Calculations on B2 Co3 Ho1 (P6/mmm) (+3% axial strain in the [112̄0] direction) with SevenNet-l3i5 (machine-learned potential) yield a volume of 11 Å^3/atom. As measured, unstrained B2 Co3 Ho1 (P6/mmm) has a volume of 10.99 Å³/atom (diffraction). With DFT-LDA, we obtain for LiNaMoO4 (I-4) a volume of 15 Å^3/atom. Calculations on Al2SbBi (I-42d) with mBEEF yield a volume of 31 Å^3/atom. Calculations on MgZn2S3 (Imm2) with DFT (r2SCAN) yield a volume of 21 Å^3/atom. With EAM (force field), we obtain for Ni1 Pt4 (C2/m) a volume of 14 Å^3/atom. With PET-OMat-S (machine-learned potential), we obtain for MgGeO₃ ilmenite (-0.5% axial strain in the [0001] direction) a volume of 10 Å^3/atom. Experimentally, unstrained MgGeO3 (R-3) has a volume of 9.67 Å³/atom (diffraction). Calculations on Al2 B1 In1 Sb4 (I4̄) with hybrid DFT (HSE06) yield a volume of 27 Å^3/atom. With DFT (PBEsol), we obtain for Al2 O3 (R3m) (-1.5% biaxial strain parallel to (0001)) a volume of 9 Å^3/atom. When unstrained Al2 O3 (R-3c) is measured, the volume is 8.50 Å³/atom (diffraction). Calculations on La2 O3 (Pbcn) with DFT (PBEsol) yield a volume of 17 Å^3/atom. Experiment gives La2 O3 (Ia-3) a volume of 18.62 Å³/atom (diffraction). With DFT (r2SCAN), we obtain for La2 O6 Sr1 Ti1 (R3̄) a volume of 15 Å^3/atom. Calculations on C3 Nb1 Ta5 (P3m1) with MACE-MPA-0 (machine-learned potential) yield a volume of 14 Å^3/atom. With DFT-LDA, we obtain for B1 Br1 Cl1 I1 (P2₁/m) a volume of 29 Å^3/atom. With hybrid DFT (HSE06), we obtain for Ir2CoNiGe8 (I4/mmm) a volume of 16 Å^3/atom. With vdW-DF2, we obtain for Ga1 O4 Ta1 (Cmmm) a volume of 12 Å^3/atom. With r2SCAN+rVV10, we obtain for Li1 Rh2 Si2 (P4/mbm) a volume of 13 Å^3/atom. Calculations on Pd3 V1 (Fmmm) with HSE03 (remark: doubtful) yield a volume of 15 Å^3/atom. As measured, Pd3 V1 (I4/mmm) has a volume of 14.34 Å³/atom (diffraction). Calculations on Li2 Na2 O4 Sn1 (C2/m) with PBEsol+D3(BJ) yield a volume of 12 Å^3/atom. Calculations on Co2 In3 Ni1 (P4/mmm) with PET-OMat-S (machine-learned potential) yield a volume of 15 Å^3/atom. With DFT (PBEsol), we obtain for C2 Ta1 Zr1 (R3̄m) a volume of 12 Å^3/atom. With optB88-vdW, we obtain for C1 Ca1 N2 (P6₃/mmc) a volume of 15 Å^3/atom. Experimentally, C1 Ca1 N2 (R-3m) has a volume of 14.54 Å³/atom (diffraction). With DFT (r2SCAN), we obtain for F6 H3 In1 Tl2 (C2/m) a volume of 19 Å^3/atom. With PET-OMAD-S+D3(BJ) (machine-learned potential), we obtain for In2 Li1 Na1 Se4 (I4̄) a volume of 27 Å^3/atom. With r2SCAN+D3(BJ), we obtain for P1 S1 (C2/c) a volume of 23 Å^3/atom. In experiments on it, the volume is 23.57 Å³/atom (diffraction). With SG4, we obtain for Al1 Ni1 Sc1 (P6₃/mmc) a volume of 16 Å^3/atom.